{"formula": "ZrCd2", "sg": "Fddd", "xc": "MACE-MPA-0 (machine-learned potential)", "volume [Å³ per atom]": 22.3}
{"formula": "tetragonal Ta2PdAu3", "sg": "No. 99", "xc": "DFT-LDA", "electronic density of states near the Fermi level (within about 0.2 eV) [states/eV per atom]": 0.651}
{"formula": "BAl2N3", "sg": "Cc", "xc": "DFT (PBEsol)", "volume [Å³ per atom]": 8.8}
{"formula": "Au4AgIn", "sg": "C2/m", "xc": "OFR2", "electronic density of states near the Fermi level (within about 0.2 eV) [states/eV per atom]": 0.308}
{"formula": "VSn", "sg": "I4/mmm", "xc": "DFT (r2SCAN)", "volume [Å³ per atom]": 19.0}
{"formula": "RbY2TlS4", "sg": "P-6m2", "xc": "DFT (PBEsol)", "calculated min. direct gap [eV]": 2.586}
{"formula": "tetragonal MgMo2Au3", "sg": "No. 123", "xc": "r²SCAN+SOC", "volume [Å³ per atom]": 16.3}
{"formula": "tetragonal NbVRu", "sg": "No. 107", "xc": "hybrid DFT (HSE06)", "calculated electronic band gap [eV]": 0.00}
{"formula": "trigonal WTiSiC3", "sg": "No. 156", "xc": "MACE-MPA-0 (machine-learned potential)", "ΔEf [eV per atom]": 0.02}
{"formula": "rhombohedral ordered ZnSe0.4Te0.6", "sg": "No. 160", "xc": "HSE12s+SOC", "calculated min. direct gap [eV]": 1.349}
{"formula": "delafossite AgInO2", "sg": "R-3m", "case": "+2% uniaxial strain along [11-20]", "xc": "DFT (PBEsol)", "volume [Å³ per atom]": 14.7, "experiment": "unstrained AgInO2 (R-3m): volume = 14.63 Å³/atom (diffraction)"}
{"formula": "orthorhombic MgRuGa", "sg": "No. 47", "case": "biaxial ε∥ = +2.4%, (100) plane", "xc": "vdW-DF-C09", "volume [Å³ per atom]": 18.7}
{"formula": "orthorhombic YAgSSe", "sg": "No. 35", "case": "under uniaxial strain of +2.25% in the [010] direction, other dimensions fixed", "xc": "DFT (r2SCAN)", "remark": "without LO-TO splitting", "maximum zone-center phonon frequency (no LO-TO splitting) [cm⁻¹]": 296}
{"formula": "B4AlP3As2", "sg": "R3m", "xc": "DFT (PBEsol)", "B0 [GPa]": 128}
{"formula": "orthorhombic AlIn3AsBi3", "sg": "No. 25", "xc": "SevenNet-l3i5 (machine-learned potential)", "ΔEf [eV per atom]": -0.03}
{"formula": "tetragonal Zr4Al", "sg": "No. 87", "xc": "EAM (force field)", "c44 [GPa]": 39.90, "Poisson's ratio νH in the Hill approximation": 0.384, "longitudinal acoustic velocity (polycrystalline average) [km/s]": 4.465, "aggregate shear-wave velocity VS [km/s]": 1.935, "Debye temperature from elastic constants [K]": 230.3}